Calculated properties

In2GaP2As (space group Cm) by B3LYP → theoretical lowest direct bandgap 1.392 eV
scheelite-type yttrium orthovanadate (space group I41/a), (100) biaxial strain, ε = +2.4% by RS-DDH → theoretical lowest direct bandgap 4.800 eV [experiment: unstrained YVO4 (I41/amd): band gap = 3.5 eV (host of activated phosphor)]
C20H16Br2 (space group P-1), at 3 GPa by HSE06+D3 → theoretical lowest direct bandgap 4.160 eV
C3H5N3O4 (space group Cc), at 1.5 GPa by DD-r2SCANH → theoretical lowest direct bandgap 7.082 eV
Al6Se5S (space group P3m1) by HSE06+D3(BJ) → theoretical lowest direct bandgap 3.021 eV
Pb5Se2S2Te (space group Immm) by HSE06 hybrid DFT → theoretical lowest direct bandgap 0.669 eV
K2TlPO4 (space group Imm2) by r2SCAN+D3(BJ) → theoretical lowest direct bandgap 4.205 eV
Cd4Hg2SeTe5 (space group Cm), under 3 GPa by DFT (PBEsol) → theoretical lowest direct bandgap 0.163 eV
Ga7P5Sb2 (space group R3m) by HSE06 hybrid DFT → theoretical lowest direct bandgap 0.588 eV
Li2RaGeSe4 (space group I-42m), under uniaxial strain of -1.6% in the [100] direction by HSE06 hybrid DFT → theoretical lowest direct bandgap 2.457 eV, orientationally averaged effective hole mass (harmonic average) 0.824 m_e, strain energy E_s 0.884 meV/atom, uniaxial stress (+ tensile, − compressive) -0.656 GPa
YGaSe3 (space group Pnma) by HLE17 → theoretical lowest direct bandgap 0.913 eV
ScNbO4 (space group I41/amd) by WC → theoretical lowest direct bandgap 3.455 eV [experiment: ScNbO4 (monoclinic wolframite-type, P2/c): band gap = 4.8 eV (powder, UV-vis diffuse reflectance)]
PbMgSn3Se2Te3 (space group Amm2), (001) biaxial strain, ε = +1% by r2SCAN50 → theoretical lowest direct bandgap 2.466 eV
C10H8Cl2F2N2Pt (space group P-1), at 1.5 GPa by HSE06+D3(BJ) → theoretical lowest direct bandgap 3.704 eV
ScSCl (space group R3m) by GLLB-SC → theoretical lowest direct bandgap 4.876 eV
GaN (space group R3m) by HSE06 hybrid DFT → theoretical lowest direct bandgap 3.080 eV [experiment: GaN (wurtzite, P63mc): band gap = 3.4 eV (at Γ)]